First-principles data

fcc Mg by DFT (PBE) -> bulk modulus K 36 GPa [lab value: Mg (hcp, P63/mmc): bulk modulus = 35.5 GPa (from elastic constants)]
BaSrHf₂O₆ (space group No. 123), +2.4% strain along [110], no Poisson relaxation by DFT (PBEsol) -> average nearest-neighbor distance ⟨dNN⟩ 2.229 Å, shortest Sr nearest-neighbour distance 2.803 Å, longest Sr bond length in the first coordination shell 3.041 Å
WMoS₂Te₂ (space group No. 187), [0001] axis strained uniaxially by -0.5% by DFT-LDA -> atomic volume 20 Å3/atom
HfTiRu₂O₈ (space group No. 10), +2.4% strain along [100], no Poisson relaxation by DFT (r2SCAN) -> average nearest-neighbor distance ⟨dNN⟩ 2.000 Å, shortest Ti nearest-neighbour distance 1.993 Å, longest Ti bond length in the first coordination shell 2.019 Å